Computed values

LiLa2FeO6 (space group R-3) ((0001) in-plane biaxial strain of -1.2%) was studied in r2SCAN, where its net magnetic moment μ equals 0.30 μB/atom.

Within PBEsol, Al3As3N8 (space group Pm) is found to have a mass density of 4.187 g/cm³, a mean nearest-neighbour distance of 1.807 Å, a length of lattice vector a of 7.545 Å, a unit cell dimension b of 3.070 Å, a c-axis lattice parameter of 7.985 Å and a β angle of the conventional unit cell of 116.4 deg.

Within PBE, Cd2SSe (space group Cm) is found to have a V/N of 27.7 Å^3/atom.

Within HSE06@PBE, Mo2S3Se (space group P3m1) (+3.6% [1-100] uniaxial strain) is found to have a computed band-gap energy of 1.10 eV. Experimentally, Mo2S3Se (alloy, P63/mmc) has an optical gap of 1.79 eV (1 layer, photoluminescence).

Within PBEsol, HfTi2O6 (space group I4/mmm) is found to have a mass density of 7.099 g/cm³, a mean nearest-neighbour distance of 2.099 Å, a length of lattice vector a of 3.443 Å, a c-axis lattice parameter of 14.61 Å and a mean bond length between the Ti site and its 8 nearest neighbours of 2.094 Å.

Within PBE, NbCu (space group P4/mmm) is found to have a mass density of 8.621 g/cm³, a mean nearest-neighbour distance of 2.760 Å, a length of lattice vector a of 2.760 Å, a c-axis lattice parameter of 3.955 Å and a mean bond length between the Nb site and its 12 nearest neighbours of 2.772 Å.

PtNi2 (space group P-3m1) was studied in PBEsol, where its V/N equals 12.3 Å^3/atom.

CdS (space group P3221) was studied in rev-vdW-DF2 (remark: doubtful), where its V/N equals 21.1 Å^3/atom. Experiment gives CdS (F-43m) a volume of 24.81 Å³/atom (diffraction).

Within PBEsol, Ti2CSi (space group Pmm2) is found to have a formation energy of -0.36 eV per atom.

Within PBEsol, Cs2Ca2Cl5Br (space group Cmmm) is found to have a V/N of 31.6 Å^3/atom.

Cd2ZnS3 (space group C2) ((001) in-plane biaxial strain of +1%) was studied in PBE, where its electron effective mass m* equals 0.14 m_0.

Within PBE, KCaCO3F (space group P-6m2) ((0001) in-plane biaxial strain of +2%) is found to have a computed Eg^dir of 4.279 eV.